| formula | space group | case | expt. | method | result |
|---|---|---|---|---|---|
| KNaSrTeI2 | Ibam, No. 72 | - | - | HSE06 | calculated direct band gap 3.53 eV |
| Li2Ba3(O2)4 | P-1, No. 2 | - | - | HSE06 | calculated direct band gap 4.38 eV; calculated band gap with SOC 4.31 eV; ρ_calc 4.84 g/cm³; energy relative to competing phases 40 meV atom⁻¹ |
| ordered Mg2.875Hg0.125N2 | P1, No. 1 | - | - | r²SCANh | calculated direct band gap 2.40 eV; calculated band gap with SOC 2.39 eV; ρ_calc 3.31 g/cm³; energy relative to competing phases 49 meV atom⁻¹ |
| HfTa2O7 | Pnna, No. 52 | - | - | HSE06 | calculated direct band gap 4.52 eV |
| TlCdB5O10 | P21/c | - | - | HSE06 | calculated direct band gap 2.98 eV |
| CdGe(SO4)2 | C2/m, No. 12 | - | - | HSE06 | calculated direct band gap 5.23 eV; calculated band gap with SOC 4.86 eV |
| Sr9In2As6Te3 | Pmmn | - | - | HSE06 | calculated direct band gap 0.98 eV; calculated band gap with SOC 0.90 eV |
| Cs2Rb6K6Si4Te3F24 | R-3m, No. 166 | - | - | HSE06 | calculated direct band gap 3.12 eV; calculated band gap with SOC 2.86 eV |
| Bi12In19IrO48 | R-3, No. 148 | spin polarization neglected | - | r²SCANh | calculated direct band gap 2.54 eV; ρ_calc 8.00 g/cm³ |
| Na3CuAl4O8 | P1 | - | - | HSE06 | calculated direct band gap 3.21 eV |
| Ba2ZnS3 | Pnma, No. 62 | - | band gap = 3.18 eV (powder, optical absorption spectrum), density = 4.5 g/cm³ (orthorhombic, experimental) | HSE06 | calculated direct band gap 2.95 eV; ρ_calc 4.49 g/cm³; energy relative to competing phases -7 meV atom⁻¹ |
| Gd3Al5O12 | Ia-3d | - | optical gap = 5.87 eV (garnet, UV/vis absorption) | HSE06 | calculated direct band gap 5.99 eV |
| Ga2Te3 | P4_2/mnm, No. 136 | - | - | HSE06 | calculated direct band gap 0.93 eV |
| ordered Ba0.5Sr0.5O2 | C2/m, No. 12 | - | - | HSE06 | calculated direct band gap 4.08 eV |
| SrSb3S3Br5 | P1, No. 1 | - | - | HSE06 | calculated direct band gap 2.58 eV; calculated band gap with SOC 2.41 eV |
| Cu2CdSiS4 | P2_1/m, No. 11 | - | Cu2CdSiS4 (Pmn21): band gap = 2.52 eV (powder, UV/Vis/NIR diffuse reflectance) | HSE06 | calculated direct band gap 2.20 eV |